Cu2AuAg (Pmm2) / DFT-PBEsol / unit cell dimension a 2.750 angstrom / b 4.332 angstrom / length of lattice vector c 4.821 angstrom / density ρ 12.49 g cm⁻³ / avg. NN distance rNN 2.686 angstrom / minimum first-shell distance around Ag 2.693 angstrom
Cd2ZnS3 (I-4m2), -1.5% biaxial strain in the (001) plane / DFT-PBE / unit cell dimension a 3.991 angstrom / length of lattice vector c 17.76 angstrom / density ρ 4.535 g cm⁻³ / avg. NN distance rNN 2.459 angstrom / minimum first-shell distance around Cd 2.539 angstrom / distance from Cd to its farthest first-shell neighbor 2.543 angstrom
Li4NbO4 (I4/m), +1.5% biaxial strain in the (001) plane / DFT-PBEsol / unit cell dimension a 7.744 angstrom / length of lattice vector c 3.219 angstrom / density ρ 3.177 g cm⁻³ / avg. NN distance rNN 1.936 angstrom / minimum first-shell distance around Li 1.936 angstrom / distance from Li to its farthest first-shell neighbor 2.050 angstrom
PdTaNbS6, sheet / DFT (LDA) / unit cell dimension a 3.201 angstrom / b 17.81 angstrom / avg. NN distance rNN 2.374 angstrom / thickness between the outermost atoms 3.646 angstrom
La5YO9 (R3) / DFT-PBE / unit cell dimension a 6.748 angstrom / length of lattice vector c 18.41 angstrom / density ρ 6.363 g cm⁻³ / avg. NN distance rNN 2.379 angstrom / minimum first-shell distance around La 2.352 angstrom / distance from La to its farthest first-shell neighbor 2.757 angstrom
ZrTi3O8 (Cmmm), -1.6% biaxial strain in the (010) plane / DFT-PBE / unit cell dimension a 6.523 angstrom / b 6.723 angstrom / length of lattice vector c 6.004 angstrom / density ρ 4.577 g cm⁻³ / avg. NN distance rNN 1.957 angstrom / minimum first-shell distance around Zr 2.061 angstrom
Mg2GeSiN4 (Pc), uniaxially strained by +0.8% along [100] / DFT-PBEsol / unit cell dimension a 5.125 angstrom / b 6.534 angstrom / length of lattice vector c 5.375 angstrom / density ρ 3.789 g cm⁻³ / avg. NN distance rNN 1.861 angstrom / minimum first-shell distance around N 1.751 angstrom
In4P2NSb (R3m), biaxially strained by -0.5% in the (0001) plane / DFT (r2SCAN) / unit cell dimension a 4.091 angstrom / length of lattice vector c 41.32 angstrom / density ρ 5.466 g cm⁻³ / avg. NN distance rNN 2.439 angstrom / minimum first-shell distance around P 2.504 angstrom / distance from P to its farthest first-shell neighbor 2.586 angstrom
Li2AsPS6 (Cm) / DFT (r2SCAN) / unit cell dimension a 11.33 angstrom / b 7.039 angstrom / length of lattice vector c 6.620 angstrom / density ρ 2.408 g cm⁻³ / avg. NN distance rNN 2.162 angstrom / angle between the a and c axes of the conventional cell 125.3 deg
Ga3B3N4P2 (P3m1), at 3 GPa / rev-vdW-DF2 / unit cell dimension a 2.795 angstrom / length of lattice vector c 20.00 angstrom / density ρ 4.413 g cm⁻³ / avg. NN distance rNN 1.874 angstrom / minimum first-shell distance around N 1.614 angstrom / distance from N to its farthest first-shell neighbor 1.871 angstrom
LaAlTa2S8 (Cm), -1% biaxial strain in the (001) plane / DFT-PBE / unit cell dimension a 18.14 angstrom / b 4.735 angstrom / length of lattice vector c 6.728 angstrom / density ρ 4.544 g cm⁻³ / avg. NN distance rNN 2.338 angstrom / minimum first-shell distance around La 2.841 angstrom
HfW3Mo2N6 (C2/m), biaxially strained by -1.2% in the (001) plane / DFT-PBE / unit cell dimension a 14.76 angstrom / b 2.863 angstrom / length of lattice vector c 5.825 angstrom / density ρ 13.58 g cm⁻³ / avg. NN distance rNN 2.175 angstrom / minimum first-shell distance around Mo 2.162 angstrom
AgAu3Cu2Sn2 (Pm), biaxially strained by +1.5% in the (001) plane / DFT-PBE / unit cell dimension a 5.591 angstrom / b 4.318 angstrom / length of lattice vector c 6.390 angstrom / density ρ 11.73 g cm⁻³ / avg. NN distance rNN 2.726 angstrom / minimum first-shell distance around Ag 2.756 angstrom
half-Heusler MnPtSn (F-43m), under an applied pressure of 12 GPa / DFT-PBEsol / unit cell dimension a 5.955 angstrom / density ρ 11.60 g cm⁻³ / avg. NN distance rNN 2.579 angstrom / minimum first-shell distance around Pt 2.579 angstrom / distance from Pt to its farthest first-shell neighbor 2.579 angstrom / dilatation ΔV/V -7.816 %; vs experiment: MnPtSn (F-43m) at ambient pressure: a = 6.263 Å (diffraction)
Sn2S3Se (P3m1) / PBE+D3(BJ) / unit cell dimension a 3.709 angstrom / length of lattice vector c 23.43 angstrom / density ρ 4.907 g cm⁻³ / avg. NN distance rNN 2.612 angstrom
VTaO4 (Cmmm), under an applied pressure of 10 GPa / DFT-PBEsol / unit cell dimension a 6.475 angstrom / b 6.555 angstrom / length of lattice vector c 2.959 angstrom / density ρ 7.824 g cm⁻³ / avg. NN distance rNN 1.955 angstrom / minimum first-shell distance around Ta 1.963 angstrom